Calculated properties

Crystal, Symmetry, System, Theory, Cell volume per atom [Å³/atom], expt.
PtLi2Cl6, Fm-3m, -, DFT (r2SCAN), 23.8, -
Sn3MgN4, Pm-3m, -, hybrid DFT (HSE06), 12.6, -
CdHg3Zn4Se8, P3m1, -, DFT (r2SCAN), 25.9, -
HgBaSi, P6_3/mmc, -, rMS-RPBEl, 29.9, -
TaAu3, P-6m2, -, EAM (force field), 17.5, -
VNbO5, P4/nmm, -0.75% uniaxial strain along [100], optB88-vdW, 13.4, -
MoSi4C5, R3m, biaxially strained by -0.5% in the (0001) plane, DFT (r2SCAN), 10.7, -
Ga2Rh3Ca, P6/mmm, -, hybrid DFT (HSE06), 17.1, -
A15 V3Au, Pm-3n, +1.5% biaxial strain in the (111) plane, MS-PBEl, 14.3, unstrained V3Au (Pm-3m): volume 15.57 Å³/atom (diffraction)
ZnMg5Se3Te3, P3m1, biaxially strained by +0.75% in the (11-20) plane, DFT-PBEsol, 29.0, -
Mo3Co2NiSi3, P3m1, +2% uniaxial strain along [1-100], PET-OMat-S (machine-learned potential), 14.4, -
ZnSn4Te5, R-3m, -, DFT-PBEsol, 29.3, -
Co2CuAl3, P4/mmm, -, AM05, 11.8, -
α-trilithium nitride, -, biaxially strained by +1% in the (0001) plane, r2SCAN+D4, 11.0, unstrained Li3N (P6/mmm): volume 11.36 Å³/atom (diffraction)
Hf6AlGaN2, Amm2, +0.8% uniaxial strain along [001], DFT-PBEsol, 16.2, -
PbMg2F6, P-31m, -, DFT (LDA), 13.1, -